Simulation summary

VKCl6 (F-43m, cubic) / r2SCAN+D3(BJ)-ATM (remark: doubtful) / conduction-band effective mass 1.73 m_e
CoRhSrO6 (P312, trigonal) / r2SCAN / DOS within ~0.4 eV of EF 0.392 states/eV per atom / spin polarization P close to the Fermi level -74.53 % / highest spin moment of any atom 1.047 μ_B
TiZnN2 (Pna21, orthorhombic), (010) surface plane, d_slab = 9.7 Å / HSE06 / surface energy γ 1.72 J/m2
CsRbAg2SSe (Pm) / PET-MAD-S 1.6 (machine-learned potential) / average volume per atom 37.1 A^3/atom
face-centered cubic Ir, (311) surface plane, d_slab = 6.9 Å / HSE03 / computed electronic band gap 0.00 eV; vs expt.: bulk Ir (Fm-3m): band gap 0 eV (a metal, no gap)
Sn3Ge5Se5Te3 (Pm), neutral Ge vacancy (site 1 of 5), 32-atom cell, from the pure elements / r2SCAN+rVV10 (remark: doubtful: the cells may differ in a second way, such as a distortion that only some of them made, so their differences needn't come from the stated change) / E_form 1.77 eV
TaTiSr2O6 (Fm-3m, cubic), neutral Ti on the Ta site, 40-atom host supercell / optB86b-vdW / DOS within ~0.4 eV of EF 0.196 states/eV per atom
MoSi2-type Ti2Pd (I4/mmm), Ir substituting for Ti, 1 in 18 / OFR2 (remark: doubtful: it includes the strain energy of another functional's geometry) / substitution energy -0.23 eV